DFT results

Task: estimate the GGA-PBEsol result for CuAl2-type Ta$_{2}$Ni.
Answer: ρ$_{ph}$(300 K) in the ab plane 52.69 uOhm cm, c-axis electron-phonon resistivity at room temperature 36.89 uOhm cm, electron-phonon coupling constant λ 0.617 and electron mean free path λ (300 K) 2.458 nm

Experiment gives unstrained Nb3Sb (A-15, Pm-3n) an electron–phonon coupling constant of 0.3 (average over Fermi surface, heat capacity). Experiment gives unstrained Nb3Sb (Pm-3n) a resistivity of 70 μΩ cm (single crystal, 295 K, spot-welded leads) and a resistivity of 72 μΩ cm (single crystal, 300 K, four-probe ac).
Q: What does GGA-PBEsol give for A15 Nb$_{3}$Sb (-3.6% strain along the [001] axis, no transverse cell relaxation)?
A: The ρ$_{ph}$(300 K) in the ab plane is 54.87 uOhm cm, the c-axis electron-phonon resistivity at room temperature is 48.08 uOhm cm, the electron-phonon coupling constant λ is 0.323 and the electron mean free path λ (300 K) is 6.784 nm.

In experiments on Ag (Fm-3m), the resistivity is 1.59 μΩ cm (DC), the resistivity is 1.6 μΩ cm (300 K) and the electron–phonon coupling constant is 0.1 (empirical, from tunnelling, Tc and specific heat).
Q: What does GGA-PBEsol give for 4H-Ag [P6$_{3}$/mmc] (starting from the P63/mmc structure)?
A: The ρ$_{ph}$(300 K) in the ab plane is 1.827 uOhm cm, the c-axis electron-phonon resistivity at room temperature is 1.790 uOhm cm, the electron-phonon coupling constant λ is 0.130 and the electron mean free path λ (300 K) is 48.32 nm.

Q: What does GGA-PBEsol give for Hf$_{2}$Au [I4/mmm]?
A: The ρ$_{ph}$(300 K) in the ab plane is 27.20 uOhm cm, the c-axis electron-phonon resistivity at room temperature is 27.62 uOhm cm, the electron-phonon coupling constant λ is 0.323 and the electron mean free path λ (300 K) is 8.447 nm.

Q: What does r²SCAN give for TaReMoP$_{3}$ [P$\bar{6}$]?
A: The ρ$_{ph}$(300 K) in the ab plane is 62.08 uOhm cm, the c-axis electron-phonon resistivity at room temperature is 23.91 uOhm cm and the electron mean free path λ (300 K) is 7.439 nm.

Experiment gives MoAl2 (phase not stated) a resistivity of 241 μΩ cm (293 K).
Task: estimate the r²SCAN result for MoAl$_{2}$ [P4/mmm].
Answer: ρ$_{ph}$(300 K) in the ab plane 16.57 uOhm cm, c-axis electron-phonon resistivity at room temperature 23.42 uOhm cm, electron-phonon coupling constant λ 0.276 and electron mean free path λ (300 K) 9.477 nm

As measured, unstrained RuO2 (P42/mnm) has a resistivity of 36 μΩ cm (along c, 295 K, AC four-probe). As measured, unstrained RuO2 (rutile, P42/mnm) has a resistivity of 35 μΩ cm (300 K).
Task: estimate the GGA-PBEsol result for rutile-type RuO$_{2}$ (-0.5% [001] uniaxial strain).
Answer: ρ$_{ph}$(300 K) in the ab plane 42.10 uOhm cm, c-axis electron-phonon resistivity at room temperature 43.45 uOhm cm, electron-phonon coupling constant λ 1.116 and electron mean free path λ (300 K) 4.273 nm

Q: What does GGA-PBEsol give for Hf$_{3}$TiN$_{4}$ [P$\bar{6}$m2]?
A: The ρ$_{ph}$(300 K) in the ab plane is 30.84 uOhm cm, the c-axis electron-phonon resistivity at room temperature is 10.12 uOhm cm, the electron-phonon coupling constant λ is 0.423 and the electron mean free path λ (300 K) is 8.129 nm.

As measured, unstrained Ta (Im-3m) has a resistivity of 12.4 μΩ cm (bulk) and an electron–phonon coupling constant of 0.73 (tunnelling). As measured, unstrained Ta (body-centered cubic, Im-3m) has a resistivity of 13.5 μΩ cm (293 K).
Task: estimate the r²SCAN result for Ta [Im$\bar{3}$m] ((001) plane strained biaxially by -0.5%).
Answer: ρ$_{ph}$(300 K) in the ab plane 14.02 uOhm cm, c-axis electron-phonon resistivity at room temperature 14.27 uOhm cm, electron-phonon coupling constant λ 1.016 and electron mean free path λ (300 K) 3.404 nm

Experimentally, unstrained Ba (Im-3m) has a resistivity of 36 μΩ cm (293 K, electrical conductivity). Experimentally, unstrained Ba (bcc, Im-3m) has a resistivity of 34 μΩ cm (300 K).
Task: estimate the r²SCAN result for Ba [Im-3m] (-1.2% uniaxial strain along [111]).
Answer: ρ$_{ph}$(300 K) in the ab plane 24.27 uOhm cm, c-axis electron-phonon resistivity at room temperature 25.42 uOhm cm, electron-phonon coupling constant λ 0.220 and electron mean free path λ (300 K) 13.76 nm

As measured, Ti2CS (MAX phase, P63/mmc) at ambient pressure has a resistivity of 52 μΩ cm (300 K, residual resistivity ratio 2.3).
Q: What does GGA-PBEsol give for H-phase Ti$_{2}$CS (at 2.5 gigapascals)?
A: The ρ$_{ph}$(300 K) in the ab plane is 13.24 uOhm cm, the c-axis electron-phonon resistivity at room temperature is 16.01 uOhm cm, the electron-phonon coupling constant λ is 0.112 and the electron mean free path λ (300 K) is 21.35 nm.

Task: estimate the GGA-PBEsol result for HfTaC$_{2}$ [P4/nmm] (using the HfZrC$_{2}$ cell parameters).
Answer: ρ$_{ph}$(300 K) in the ab plane 52.16 uOhm cm, c-axis electron-phonon resistivity at room temperature 42.61 uOhm cm, electron-phonon coupling constant λ 1.022 and electron mean free path λ (300 K) 3.378 nm

Q: What does GGA-PBEsol give for TiSb$_{2}$ [I4/mcm] ((001) plane strained biaxially by +0.5%) (remark: doubtful)?
A: The ρ$_{ph}$(300 K) in the ab plane is 54.78 uOhm cm, the c-axis electron-phonon resistivity at room temperature is 35.20 uOhm cm, the electron-phonon coupling constant λ is 0.098 and the electron mean free path λ (300 K) is 17.20 nm.

In the lab, Nb2C (hcp, P63/mmc) shows a resistivity of 65 μΩ cm (298 K).
Task: estimate the r²SCAN result for Nb$_{2}$C [P$\bar{3}$m1].
Answer: ρ$_{ph}$(300 K) in the ab plane 24.56 uOhm cm, c-axis electron-phonon resistivity at room temperature 20.38 uOhm cm, electron-phonon coupling constant λ 0.207 and electron mean free path λ (300 K) 12.99 nm

Experimentally, MoB2 (hexagonal, P6/mmm) has a resistivity of 45 μΩ cm. Experimentally, MoB2 (phase not stated) has a resistivity of 45 μΩ cm (293 K).
Q: What does GGA-PBEsol give for β-MoB$_{2}$?
A: The ρ$_{ph}$(300 K) in the ab plane is 12.78 uOhm cm, the c-axis electron-phonon resistivity at room temperature is 6.168 uOhm cm, the electron-phonon coupling constant λ is 0.377 and the electron mean free path λ (300 K) is 9.901 nm.

In the lab, unstrained LiAl (Fd-3m) shows a resistivity of 21 μΩ cm (295 K) and a resistivity of 27 μΩ cm (295 K).
Q: What does r²SCAN give for beta-LiAl [Fd$\bar{3}$m] (-3% [111] uniaxial strain)?
A: The ρ$_{ph}$(300 K) in the ab plane is 26.61 uOhm cm, the c-axis electron-phonon resistivity at room temperature is 33.78 uOhm cm, the electron-phonon coupling constant λ is 0.214 and the electron mean free path λ (300 K) is 18.76 nm.